[GGA-PBEsol] orthorhombic molybdenum diphosphide (space group No. 36), (010) surface, 11.1 Å thin film: calculated band-gap energy = 0.00 eV; vs experimental value: bulk MoP2 (orthorhombic Cmc21): band gap 0 eV (metallic, no gap)
[HSEsol] LuCuNI (space group P3m1), (11-20) surface, 3.7 Å film: calculated band-gap energy = 2.79 eV
[PBE0@PBE] SnS2 (space group Fd-3m), (001) surface, 7.9 Å film: calculated band-gap energy = 2.56 eV; vs experimental value: bulk SnS2 (CdI2 type, berndtite, P-3m1): band gap 2.2 eV
[RPBE] WO3 (space group P4/nmm): calculated band-gap energy = 0.51 eV; vs experimental value: WO3 (P21/c): band gap 2.8 eV (approximate)
[r²SCAN] monoclinic Ta2NbVO10 (space group No. 6) (remark: doubtful): calculated band-gap energy = 1.08 eV
[PBE+U] cubic Ag4SO (space group No. 215): calculated band-gap energy = 0.73 eV
[PBE+D3(BJ)] monoclinic GaB3N3As (space group No. 8), freestanding sheet, 2-layer-thick film: calculated band-gap energy = 0.00 eV
[PBE0@PBE] t-hafnium oxide, (100) surface, 9.0 Å thin film: calculated band-gap energy = 5.47 eV; vs experimental value: bulk HfO2 (phase not stated): band gap 5.65 eV (indirect)
[vdW-DF-cx] rhombohedral alumina (space group No. 160), (11-20) surface, 9.1 Å thin film: calculated band-gap energy = 3.41 eV; vs experimental value: bulk Al2O3 (α (sapphire), R-3c): band gap 8.8 eV
[GGA-PBE] galena (PbS) (space group Fm-3m), (110) surface, 16.7 Å film: calculated band-gap energy = 0.84 eV; vs experimental value: bulk PbS (Fm-3m): band gap 0.41 eV (bulk)
[LDA] orthorhombic ordered Zr0.5Ti0.5Si2 (space group No. 38), (010) surface, 7.2 Å thin film: calculated band-gap energy = 0.00 eV
[r²SCAN] tellurium-I (remark: doubtful: the gap is so narrow that the bands may be crossed or inverted): calculated band-gap energy = 0.11 eV; vs experimental value: band gap 0.32 eV (hexagonal, electrical conductivity)
[HSE06@PBE] 2H-WTe2 (space group P63/mmc), sheet, 3 layers: calculated band-gap energy = 1.32 eV; vs experimental value: WTe2 (1T' monolayer, Pmn21): band gap 0.06 eV (monolayer, film, ARPES)
[HSE06@PBE] rhombohedral ordered Ba0.5Sr0.5F2 (space group No. 166), (11-20) surface, 8.6 Å thin film: calculated band-gap energy = 7.45 eV
[HSE] rutile (titanium dioxide), (100) surface, 11.5 Å thin film: calculated band-gap energy = 3.60 eV; vs experimental value: bulk TiO2 (rutile, P42/mnm): band gap 3.06 eV (direct)
[vdW-DF-cx] rhombohedral TiHfCN (space group No. 160), (11-20) surface, 9.4 Å thin film: calculated band-gap energy = 0.00 eV
[PBE0@PBE] NaCl-type magnesium telluride, (110) surface, 12.5 Å thin film: calculated band-gap energy = 1.96 eV; vs experimental value: bulk MgTe (phase not stated): band gap 3.6 eV
[LDA] Tc, (0001) film, about 9 Å thick, with Fe for the outermost Tc: calculated band-gap energy = 0.00 eV
[GGA-PBE] cubic indium nitride (space group No. 216), (110) surface, 3.6 Å thin film: calculated band-gap energy = 1.14 eV; vs experimental value: bulk InN (zincblende, F-43m): band gap 0.61 eV (direct)
[GGA-PBEsol] beta-germanium nitride, (0001) surface, 4.7 Å thin film: calculated band-gap energy = 0.33 eV
[r2SCAN+D3(BJ)] trigonal sulfur (space group No. 154): calculated band-gap energy = 2.23 eV; vs experimental value: S (Fddd): band gap 2.6 eV (300 K)
[HSE] zinc selenide, (110) surface, 8.0 Å thin film: calculated band-gap energy = 3.04 eV; vs experimental value: bulk ZnSe (F-43m): band gap 2.82 eV
[GGA-PBEsol] monoclinic GaAlAsP (space group No. 8), (010) surface, 5.9 Å thin film: calculated band-gap energy = 0.29 eV
[r²SCAN] monoclinic ordered FeTe0.5Se1.5 (space group No. 6): calculated band-gap energy = 0.49 eV
[PBE0] trigonal Zn5CdS6 (space group No. 157): calculated band-gap energy = 3.75 eV
[GGA-PBEsol] EuGe2-type CaSi2 (space group P-3m1), (11-20) surface, 9.7 Å film: calculated band-gap energy = 0.00 eV; vs experimental value: bulk CaSi2 (3-layer polytype, R-3m): band gap 0 eV (metallic, no gap)
[HSE06@PBE] trigonal Mg2ZnS3 (space group No. 164), (11-20) surface, 3.6 Å thin film: calculated band-gap energy = 3.00 eV
[GGA-PBEsol] silicon: calculated band-gap energy = 0.49 eV; vs experimental value: band gap 1.1 eV (bulk)
[PBE0@PBE] magnesium germanide, (111) surface slab, thickness t ≈ 11 Å: calculated band-gap energy = 1.53 eV
[r²SCAN] cubic germanium telluride (space group No. 225), (100) surface, 17.9 Å thin film (remark: doubtful: the cells may differ in a second way, such as a distortion that only some of them made, so their differences needn't come from the stated change): calculated band-gap energy = 0.53 eV; vs experimental value: bulk GeTe (amorphous): optical gap 0.7 eV (298 K, Tauc gap)
[PBE0] tetragonal Sr2TiSnO6 (space group No. 87): calculated band-gap energy = 5.26 eV
[GGA-PBEsol] monoclinic CoFe (space group No. 11), (010) surface, 11.8 Å thin film: calculated band-gap energy = 0.00 eV; vs experimental value: bulk CoFe (phase not stated): band gap 0 eV (metallic, no gap)